First-principles data

Compound	Symmetry	Case	Method	Result	measured
Pt$_{4}$Cu	I4/mmm, tetragonal	-	GGA-PBEsol	density of states within about 0.2 eV of the Fermi level 1.542 states/eV per atom; shear modulus (Hill average) 67.89 GPa; Young's modulus (Hill average) 187.4 GPa; elastic constant C11 388.9 GPa; elastic constant C12 188.7 GPa; elastic constant C13 225.2 GPa	-
YZrAl	P4/nmm, tetragonal	-	WC	density of states within about 0.2 eV of the Fermi level 1.112 states/eV per atom	-
V$_{5}$Cu	Cmmm, orthorhombic	-	vdW-DF-cx	density of states within about 0.2 eV of the Fermi level 1.230 states/eV per atom	-
ZrHfRu2	Fm-3m	-	SCAN	density of states within about 0.2 eV of the Fermi level 0.177 states/eV per atom; mean Fermi velocity 4.671 10⁵ m/s	-
LuScTe	P4/nmm, tetragonal	-	HSE06	density of states within about 0.2 eV of the Fermi level 0.686 states/eV per atom	-
Zr$_{2}$CoGe	P2$_{1}$/m, monoclinic	-	r²SCAN+rVV10	density of states within about 0.2 eV of the Fermi level 0.896 states/eV per atom	-
RhIr$_{2}$Mg$_{3}$	P4/mmm, tetragonal	-	TPSS	density of states within about 0.2 eV of the Fermi level 0.708 states/eV per atom	-
Zr$_{2}$Ga	P6$_{3}$/mmc, hexagonal	-	HSE06	density of states within about 0.2 eV of the Fermi level 0.806 states/eV per atom	-
WC-type niobium nitride	P$\bar{6}$m2, hexagonal	-3% (10$\bar{1}$0) biaxial strain, out-of-plane dimension fixed	r²SCAN	density of states within about 0.2 eV of the Fermi level 0.097 states/eV per atom; Drude plasma energy (mean over directions) 1.897 eV; resistivity times mean free path, ρλ (mean over directions) 55.23 10⁻¹⁶ Ω m²; energy relative to the unstrained cell 55.42 meV/atom; mean in-plane stress, positive in tension -29.21 GPa	NbN (Fm-3m): plasma energy = 7.17 eV (film, 295 K, Drude-Lorentz fit to published optical spectra)
Ta4Nb3W	P4/mmm	-	vdW-DF3-opt2	density of states within about 0.2 eV of the Fermi level 1.275 states/eV per atom	-
ScZr4TiSi4	P4/m	-	MS1	density of states within about 0.2 eV of the Fermi level 0.905 states/eV per atom	-
Ru$_{3}$Zn	P$\bar{6}$m2, hexagonal	-1% equibiaxial strain in (10$\bar{1}$0)	HISS	density of states within about 0.2 eV of the Fermi level 0.375 states/eV per atom; mean Fermi velocity 7.389 10⁵ m/s; energy relative to the unstrained cell 5.130 meV/atom; mean in-plane stress, positive in tension -6.281 GPa	-
Ga$_{3}$AsS$_{2}$	Immm, orthorhombic	-	r²SCAN	density of states within about 0.2 eV of the Fermi level 0.245 states/eV per atom	-
InSnSb	F-43m	on the lattice of AgSnSb	HISS+SOC	density of states within about 0.2 eV of the Fermi level 0.489 states/eV per atom; mean Fermi velocity 12.80 10⁵ m/s	-
MnPd2In	Fm-3m	at 5 GPa	r²SCAN	density of states within about 0.2 eV of the Fermi level 0.401 states/eV per atom; mean Fermi velocity 8.570 10⁵ m/s; spin polarisation near the Fermi level -18.01 %; largest spin moment on one atom 4.258 μB	MnPd2In (cubic, Fm-3m) at ambient pressure: ordered moment = 4.3 μB (for Mn, 4.2 K)
TiAu5	Cmmm	at 15 GPa	HSEsol	density of states within about 0.2 eV of the Fermi level 0.344 states/eV per atom; spin polarisation near the Fermi level 8.44 %; largest spin moment on one atom 0.826 μB	-